PBEsol predicts that P_C (site 5 of 6) in TaSiC2 in P3m1 (1 in 18) has a lattice parameter a of 3.213 Å, a c-axis length of 16.65 Å, a ⟨dNN⟩ (dopant site, 4-fold coordination) of 2.370 Å and a relative change in volume per atom of 2.086 %.

PBE predicts that neutral V_Ge (site 5 of 11) in Ge11Si in P3m1 (48-atom cell, Si-rich) (remark: doubtful) has a formation enthalpy of 2.11 eV.

r²SCAN gives Sb_Bi in α-bismuth (3.12% Sb) a density of electronic states g(E) within roughly 0.4 eV on either side of the Fermi level of 0.170 states/eV per atom.

LDA predicts that Cd5HgTe6 in P3m1 has a lattice parameter a of 4.548 Å and a c-axis length of 22.25 Å.

LDA predicts that an atomically thin sheet of ordered Hf0.5Ti0.5SeTe in P2/m (2 layers) has a density of electronic states g(E) within roughly 0.2 eV on either side of the Fermi level of 0.297 states/eV per atom.

PBE gives a bcc iron(1 1 1) slab in Im-3m (7.4 Å film) (remark: doubtful) a density of electronic states g(E) within roughly 0.2 eV on either side of the Fermi level of 1.130 states/eV per atom.

PBE0 gives rhombohedral indium(III) oxide a theoretical maximum bandgap in the neighbourhood of the Fermi energy of 3.447 eV and a theoretical HOMO-LUMO energy gap ΔEHL of 3.447 eV. In experiments on In2O3 (R-3c), the optical gap is 3.7 eV (corundum (α)).

MS2 predicts that a CoPtGeSi(1 0 0) slab in P2_1 (4.8 Å film) has a density of electronic states g(E) within roughly 0.2 eV on either side of the Fermi level of 0.813 states/eV per atom.

PBE gives Sr2ZrPbO6 in Fm-3m a me* of 0.38 m_0.

PBE gives cubic SrTiO3 in Pm-3m a lattice parameter a of 3.938 Å. Experimentally, it has a = 3.905 Å (perovskite, 298 K).

WC gives Si4Ge3C in P-42m (under -3% of biaxial strain in the (001) plane) a density of electronic states g(E) within roughly 0.4 eV on either side of the Fermi level of 0.117 states/eV per atom.

PBE gives neutral V_Ti in CrTiS4 in Cmmm (24-atom cell, from the pure elements) a formation enthalpy of 6.27 eV.

HSE06 gives a slab cut parallel to the (110) plane of potassium fluorosilicate (about 12 Å thick, with Br for the outermost F) a theoretical minimum direct band gap of 2.773 eV.

HSEsol predicts that the (110) surface of chalcopyrite CuInSe2 in I-42d (4.1 Å film) has a valence band maximum below the vacuum level of 6.02 eV. Experiment gives CuInSe2 (I-42d) an ionisation energy of 5.65 eV (single crystal, (011) face, photoelectron spectroscopy).

SevenNet-l3i5 (machine-learned potential) gives Ta3Nb3Fe7 in R3m a transverse acoustic velocity vT in polycrystalline form of 2.466 km/s and a Debye temperature from elastic wave velocities of 341.4 K.

PET-OMat-S (machine-learned potential) predicts that NaCl-type sodium bromide has a G_VRH of 11.60 GPa, a VRH-averaged elastic modulus E of 29.36 GPa, a c11 of 39.75 GPa, a c12 of 11.40 GPa, a c44 of 10.15 GPa and a Poisson's ratio νH in the Hill approximation of 0.265. Experimentally, it has a shear modulus of 11 GPa (cubic, polycrystal, 293 K), a Young's modulus of 29 GPa, a C11 of 38.7 GPa (rock-salt, single crystal, 293 K), a C12 of 10.01 GPa (300 K), a C44 of 10.15 GPa (NaCl type, single crystal, 298 K, adiabatic) and a Poisson's ratio of 0.26.

PET-MAD-S 1.6 (machine-learned potential) gives Au2PdIn in P4/mmm a volume of 17.5 Å³ per atom.

PBE predicts that S_N (next to 4 Nb and 2 Ta) in ordered Ta0.5Nb0.5N in Imm2 (1 in 16) has a density of electronic states g(E) within roughly 0.4 eV on either side of the Fermi level of 0.102 states/eV per atom.

r²SCAN gives a TaWN2(11-20) slab in P-6m2 (8.7 Å film) an E_vac − EF of 4.60 eV.

PBE+D3(BJ) gives SnPtS2SeTe in Pm an average interlayer spacing of 5.379 Å.

PBEsol gives WTiIr2O8 in Immm a lattice parameter a of 6.116 Å, a b-axis length of 6.454 Å, a c-axis length of 6.519 Å, a mass per unit volume of 9.604 g/cc, an average nearest-neighbor distance ⟨dNN⟩ of 1.953 Å and a shortest interatomic distance of 1.942 Å.

LDA gives MnFeB8 in P2/m a total magnetic moment per atom of 0.04 μ_B/atom.

PBE gives an ordered In0.2Ga0.8As(1 0 0) slab in Imm2 (4.1 Å film) an average nearest-neighbor distance ⟨dNN⟩ of 2.454 Å, a slab thickness between the outermost nuclei of 2.795 Å and a shortest interatomic distance of 2.429 Å.

PBE gives the (100) surface of MgZnF4 in Cmmm (6.7 Å film) a valence band maximum below the vacuum level of 9.17 eV.

r²SCAN predicts that neutral V_Te (site 2 of 3) in a sheet of ordered Sb2S1.5Te1.5 (20-atom cell) (remark: doubtful) has a valence band maximum below the vacuum level of 4.75 eV.

LDA predicts that the (110) surface of VTaC2 in P4/mmm (4.3 Å film) has a density of electronic states g(E) within roughly 0.2 eV on either side of the Fermi level of 0.476 states/eV per atom.

PBEsol+D3 gives a sheet of PbHgSe2 in R3m (3 layers) (remark: doubtful) an EA of 5.75 eV.

LDA gives Mg_In (site 5 of 6) in In6Al2N7As in Cm (1 in 12) a density of electronic states g(E) within roughly 0.4 eV on either side of the Fermi level of 0.042 states/eV per atom.

PBEsol gives an ordered W0.5Mo0.5Si2(0 1 0) slab in Cmmm (3.9 Å film) a surface energy of 2.64 J/m2.

r²SCAN predicts that a SrPtGe3(1 0 0) slab in I4mm (6.7 Å film) has a density of electronic states g(E) within roughly 0.2 eV on either side of the Fermi level of 0.428 states/eV per atom.

PBE gives Li4MgBi3 in I4/mmm a ΔHf of -0.33 eV per atom.

MEAM (force field) predicts that the (110) surface of B2 NiMn in Pm-3m (6.1 Å film) has a surface energy of 1.52 J/m2.